Comparing methods with experiment: pressure slope of the gap

CdIn2S4 (Fd-3m): experiment: 71 meV/GPa (spinel, 298 K, indirect gap, optical absorption) | calculated: r2SCAN 83.4 meV/GPa
wolframite-type MgWO4 (P2/c): experiment: 13 meV/GPa (wolframite, single crystal, direct gap, approximate slope, up to 10 GPa, optical absorption) | calculated: r2SCAN 6.6 meV/GPa
B1 PbS: experiment: -91 meV/GPa (galena, B1 (rock-salt), 298 K); -91.5 meV/GPa (conduction minimum at L) | calculated: r²SCAN+rVV10 -63.7 meV/GPa
orpiment (As2S3): experiment: -140 meV/GPa (from the optical gap) | calculated: r²SCAN+rVV10 -169 meV/GPa
B1 RbBr: experiment: 179 meV/GPa (NaCl structure, from shift of lowest exciton absorption peak, up to 3 kbar, UV absorption under pressure) | calculated: r²SCAN+rVV10 170 meV/GPa
chalcopyrite ZnSiP2 (I-42d): experiment: -20.5 meV/GPa (chalcopyrite, single crystal, 300 K, pseudodirect, lowest gap, up to 56 kbar, optical absorption under pressure) | calculated: r2SCAN -23.2 meV/GPa